{"compound": "SnI2Br2(20-1)", "space_group": "C2/c", "method": "r²SCAN+rVV10", "surface energy [J/m2]": 0.12}
{"compound": "CoTeO4", "space_group": "P2_1/c", "method": "a learned potential, quasi-harmonic to first order, on a structure that the potential relaxed and DFT didn't", "mean linear thermal expansion at 300 K by a learned potential [10⁻⁶/K]": 5.8, "mean linear thermal expansion from 300 to 1000 K by a learned potential [10⁻⁶/K]": 7.3, "mean Grüneisen parameter at 300 K by a learned potential": 1.03, "thermal pressure coefficient at 300 K by a learned potential [MPa/K]": 2.82, "observed": "linear thermal expansion coefficient = 11.36 10⁻⁶/K (along b, 298 K, synchrotron powder diffraction)"}
{"compound": "Sr5Ca3Si4", "space_group": "Pm", "method": "the RPA on formation and cohesion (on r²SCAN's orbitals)", "cohesive energy by the RPA [eV per atom]": 3.00, "formation energy by the RPA [eV per atom]": -0.48}
{"compound": "Mn3OF5", "space_group": "C2/m", "method": "r²SCAN+U", "calculated least direct gap [eV]": 1.34}